| Crystal | Symmetry | Case | measured | Method | Remark | Result |
|---|---|---|---|---|---|---|
| Ga4Se3S | P3m1 | +1% biaxial strain in the (0001) plane | - | PBE+D3(BJ) | - | average electron effective mass 0.12 m_0 |
| Pt2GeSi | Pmn21 | -0.5% biaxial strain in the (010) plane | - | vdW-DF | - | theoretical band-gap energy 0.0 eV |
| W2MoS9 | Cmmm, orthorhombic | - | - | LAK | - | density of states within about 0.4 eV of the Fermi energy 0.528 states/eV per atom |
| Mo4CrNiP6 | C2/m, monoclinic | - | - | DFT (PBE) | - | unit-cell parameter a 13.44 Å; cell length b 3.216 Å; cell length c 8.418 Å; lattice angle β of the conventional cell 111.8 ° |
| cubic mercuric fluoride | - | - | volume = 14.17 Å³/atom (diffraction) | RPBE | - | cell volume per atom 16 Å3/atom |
| NaMgHBr2 | Pmmm, orthorhombic | at 0.5 gigapascals | - | HSE06@PBE | - | theoretical band-gap energy 4.8 eV |
| Ir2PtPdSi4 | Pm, monoclinic | biaxially strained by -0.8% in the (001) plane | - | PET-MAD-S 1.6 (machine-learned potential) | - | energy difference ΔE with respect to the unstrained lattice 1.923 meV/atom; avg. in-plane stress (+ = tension) -2.663 GPa |
| Be3ZnO4 | I-42m, tetragonal | - | - | DFT (PBEsol) | - | theoretical band-gap energy 4.3 eV |
| CoSi3P3 | P21, monoclinic | - | - | DFT (PBE) | - | cell volume per atom 15 Å3/atom |
| ordered Ge0.25Si0.75 | R3m, rhombohedral | biaxially strained by -1% in the (0001) plane | - | r2SCAN meta-GGA | - | lowest optical phonon frequency at Γ (imaginary shown as negative) 100.6 cm^-1 |
| titanium dioxide-II | Pbcn, orthorhombic | biaxially strained by +1% in the (010) plane | unstrained TiO2 (P42/mnm): volume = 10.39 Å³/atom (300 K, diffraction) | Buckingham (force field) | - | cell volume per atom 10 Å3/atom |
| GaAlO3 | Pm-3m, cubic | - | GaAlO3 (alloy, R-3c): band gap = 6.45 eV (film, XPS energy-loss onset) | AM05 | - | theoretical band-gap energy 0.0 eV |
| Cd2MgS3 | P3m1, trigonal | biaxially strained by +2.4% in the (0001) plane | - | GLLB-SC | - | hole effective mass (harmonic mean over directions) 0.499 m_0 |
| In6AlP4As3 | R3m, rhombohedral | - | - | DFT (PBEsol) | - | cell volume per atom 26 Å3/atom |
| GaAlN2 | P3m1 | P3m1 order with 50% unlike pairs | - | PBE+D4 | doubtful: it includes the strain energy of another functional's geometry | energy relative to the P3m1 ordering with 33% unlike pairs 1.402 meV/atom |
| SnSiO4 | Pc | +3% uniaxial strain along [010] | - | DFT (PBEsol) | - | longest center-to-vertex distance in the Sn coordination polyhedron 1.946 Å; mean transverse normal strain -0.511 % |
| MoReSe4 | - | two-dimensional (2D) nanosheet | - | DFT-LDA | - | mean NN distance 2.495 Å; vertical distance between the top and bottom atoms 3.579 Å; unit-cell parameter a 3.174 Å; cell length b 5.639 Å; mean bond length between the Se site and its 3 nearest neighbours 2.515 Å |
| ordered Cd0.5Zn0.5F2 | Cmmm, orthorhombic | [100] axis strained uniaxially by -2% | - | DFT (PBEsol) | - | theoretical band-gap energy 2.8 eV |
| PtVGeSi | Pm, monoclinic | (001) in-plane biaxial strain of +3%, no out-of-plane cell relaxation | - | DFT (PBEsol) | - | density of states within about 0.2 eV of the Fermi energy 0.672 states/eV per atom; energy difference ΔE with respect to the unstrained lattice 28.02 meV/atom; avg. in-plane stress (+ = tension) 9.479 GPa |
| Sc4AlInN6 | C2/m, monoclinic | [010] axis strained uniaxially by +1% | - | DFT (PBEsol) | - | energy difference ΔE with respect to the unstrained lattice 1.144 meV/atom; uniaxial tensile stress (negative in compression) 3.501 GPa |
| AgCu2Sn | Pm, monoclinic | [010] axis strained uniaxially by +0.8% | - | DFT-LDA | - | unit-cell parameter a 4.786 Å; cell length b 4.357 Å; cell length c 5.698 Å; ρ_calc 9.887 g/cc; mean NN distance 2.632 Å; shortest Cu–neighbor distance in the first coordination shell 2.563 Å |
| Li3Cd | Fm-3m, cubic | - | - | PW91 | - | elastic modulus C44 20.05 GPa; Poisson's ratio (Voigt–Reuss–Hill average) 0.335 |
| FeNi7 | Cmmm, orthorhombic | [001] axis strained uniaxially by -2.4% | - | PET-OMat-S (machine-learned potential) | - | cell volume per atom 11 Å3/atom |
| full-Heusler Co2FeAl | - | [001] axis strained uniaxially by +1% | unstrained Co2FeAl (Fm-3m): saturation moment per atom = 1.24 μB (bulk) | vdW-DF-cx | - | net magnetization 1.2 μB per atom |